First-principles data

Ca$_{3}$Fe$_{2}$O$_{5}$Br$_{2}$ (I4/mmm), -4.5% equibiaxial strain in (001)
functional: HSE06+D3(BJ)
remark: doubtful: the k-mesh, or the interpolation on it, may be too coarse
magnetic moment: 0.8 μB/atom

Mn$_{2}$Pd$_{3}$Al (P4mm), opposite spins on successive (110) layers
functional: MS-PBEl
magnetic moment: 0.0 μB/atom

Nb$_{3}$VAs$_{4}$Te$_{4}$ (C2), 8 GPa
functional: HSE06
magnetic moment: 0.2 μB/atom

KPrO2 (R-3m)
functional: PBEsol+SOC
magnetic moment: 0.5 μB/atom

Fe$_{4}$CoPd$_{2}$Ni (I4/mmm), +1.2% equibiaxial strain in (001)
functional: HSE06
magnetic moment: 2.0 μB/atom

Ag2CoAl3 (P4/mmm)
functional: WC
magnetic moment: 0.1 μB/atom

UBiTe (P4/nmm), +1% biaxial strain in the (001) plane
functional: HISS
magnetic moment: 1.0 μB/atom
observed: unstrained UBiTe (P4/nmm): saturation moment per atom 0.7333 μB (single crystal, along c, 2 K, VSM magnetisation against field)

MnGeN$_{2}$ (R$\bar{3}$m)
functional: v2-sregTM
remark: not the ground state
magnetic moment: 0.0 μB/atom